Computed values

AlGa5N6 (Cm)
functional: DFT-PBEsol
direction-averaged hole mass mh (harmonic mean): 0.469 m0

tetragonal CaGeSn2O6 (P4/mmm)
functional: MS2
formation energy per atom: -1.75 eV per atom

orthorhombic InGaP2 (Pmn21), -1.5% biaxial strain in the (001) plane
functional: DFT-r2SCAN
remark: without LO-TO splitting
top zone-centre optical mode: 377 cm⁻¹
lab value: unstrained InGaP2 (alloy, F-43m): highest zone-centre phonon 372 cm⁻¹ (infrared transmission)

hexagonal WMoS2Se2 (P-6m2), -1% uniaxial strain along [1-100]
functional: DFT (LDA)
E(ε) − E(0): 1.217 meV per atom
σ_uniaxial (tensile > 0): -2.172 GPa